Computed values

1. Sc8Zr2ZnHg (I4/mmm, #139), uniaxial [110] strain of -1%: HSE12s volume 23 Å³ per atom
2. Si3C (P3m1): GFN1-xTB (tight binding) density of states within about 0.4 eV of the Fermi level 0.222 states/eV per atom
3. YNb2B6 (P6/mmm, #191): r2SCAN+rVV10 density of states within about 0.2 eV of the Fermi level 0.225 states/eV per atom
4. Ag3GaP2O8 (C2/m, #12): DFT (PBEsol) volume 12 Å³ per atom
5. β-indium(II) selenide (P63/mmc, #194), uniaxial [11-20] strain of -0.5%: rVV10 lowest optical phonon at the zone centre (negative if imaginary) 16.27 cm⁻¹
6. magnesium telluride (P42/mnm, #136), under 2 GPa pressure: evGW@r2SCAN calculated smallest direct gap 4.388 eV [measured: MgTe (F-43m) at ambient pressure: band gap = 3.6 eV]
7. LaRuRhP2 (I-4m2, #119): HSE06 hybrid DFT lowest optical phonon at the zone centre (negative if imaginary) 87.75 cm⁻¹
8. BaY2Si6 (R-3m, #166): WC (remark: doubtful) density of states within about 0.2 eV of the Fermi level 0.518 states/eV per atom